Simulation summary

r2SCAN meta-GGA predicts that a neutral antimony monovacancy (VSb) in ordered KPbAs₀.₅Sb₀.₅ in P3m1, #156 (24-atom cell, from the pure elements) (remark: doubtful) has a defect formation energy of 1.76 eV.
HISS gives the (110) surface of Pb4GeTe5 in I4 (14.2 Å film) a theoretical smallest direct gap of 1.709 eV.
r2SCAN meta-GGA predicts that AlAu₂Ca in R3̄m, #166 has a lattice constant a of 4.452 Å and a lattice constant c of 15.15 Å.
r2SCAN meta-GGA gives a neutral zinc antisite on the scandium site (ZnSc) in RhSc₂Zn in Fm3̄m, #225 (32-atom cell, from the pure elements) a defect formation energy of 1.06 eV.
rVV10 predicts that a 2D sheet of CdI2-type Br₂V in P3̄m1, #164 (1 layer) (remark: not the ground state) has a cleavage energy of 0.29 J/m2.
GGA-PBEsol predicts that Ag₄Al₂Mg in R3̄m, #166 has an energy of formation of -0.08 eV/atom.
MACE-MPA-0 (machine-learned potential) gives Al₁₀As₅Bi₃In₂P₄ in P1, #1 a volume of 25.3 Å³/atom.
HSE06 hybrid DFT gives the (0001) facet of Mo₃Ta₂ in R3̄m, #166 (13.9 Å film) (remark: doubtful: it includes the strain energy of another functional's geometry) a surface energy of 3.87 J/m2.
r2SCAN+rVV10 predicts that Cu₃PSe₄ in Pmn2₁, #31 has a theoretical widest gap near the Fermi level of 0.360 eV and a theoretical gap between filled and empty levels of 0.360 eV. Experimentally, Cu3PSe4 (Pmn21) has an optical gap of 1.4 eV (at room temperature, by diffuse reflectance, on a powder).
DFT-LDA predicts that the (100) facet of Au₄Ba₃ in Immm, #71 (10.9 Å film) has a work function of 2.21 eV.
rMS-RPBEl gives the (10-11) surface of Hf2CN4 in P-3m1 (8.5 Å film) (remark: doubtful: it includes the strain energy of another functional's geometry) a surface energy of 0.76 J/m2.
BEEF-vdW predicts that Al₆FeMn₃Pt₂ in I4mm, #107 has a net moment of 0.39 μB/atom.